Calculated properties

r²SCAN predicts that a (0 1 0)-oriented CsFeMoO₅ surface in Pna2₁ has a surface energy σ of 0.4 J/m2.
r²SCAN+rVV10 predicts that CaHgTe₂ in P-42₁m has a net magnetic moment μ of 0.0 μB/atom.
Experiment gives Ga2O (phase not stated) a formation enthalpy of -85 kcal/mol, or -1.23 eV/atom (298 K). r²SCAN predicts that gallium suboxide in P-1 has a formation energy of -1.1 eV/atom.
r²SCAN predicts that TiMn2Pd2 in Immm has a shear modulus of 40 GPa and a Young's modulus E of 109 GPa.
r²SCAN+rVV10 predicts that ZnGaSe₂ in Pmn2₁ has a theoretical smallest valence-to-conduction band separation at the same k-point of 0.97 eV.
Experiment gives YFeO3 (orthorhombic perovskite, Pnma) a saturation magnetisation of 0.0106 T (293 K, canted magnetic structure). r²SCAN gives YFeO3 in R3m a largest atomic magnetic moment of 3.70 μB, a saturation magnetic polarisation J_s of 0.00 T and a ferromagnetic stabilization energy relative to the lowest competing magnetic order of -211 meV per magnetic atom.
r²SCAN gives Li₂IrTeSe₅ in P2₁ a mass density of 5.79 g/cc, an energy relative to competing phases of 67 meV atom⁻¹ and a crystal binding energy relative to isolated atoms of 3.36 eV/atom.
r²SCAN+rVV10 predicts that CdIn2SiAs4 in I-42m has a formation energy of -0.3 eV/atom.
When CrSe (P63/mmc) is measured, the volume is 17.69 Å³/atom (diffraction). r²SCAN gives chromium(II) selenide in P4₂/mmc an average volume per atom of 24 Å³/atom.
r²SCAN+rVV10 predicts that SrCdAlF7 in Pnma has a net magnetic moment μ of 0.0 μB/atom.
r²SCAN predicts that Ba3Ta4O12 in P4/mmm has a shear modulus of 110 GPa and a Young's modulus E of 281 GPa.
r²SCAN+rVV10 gives a (11-21)-oriented Cs₂Ga₆Ge₃Te₁₄ surface in P-3m1 a surface energy σ of 0.4 J/m2.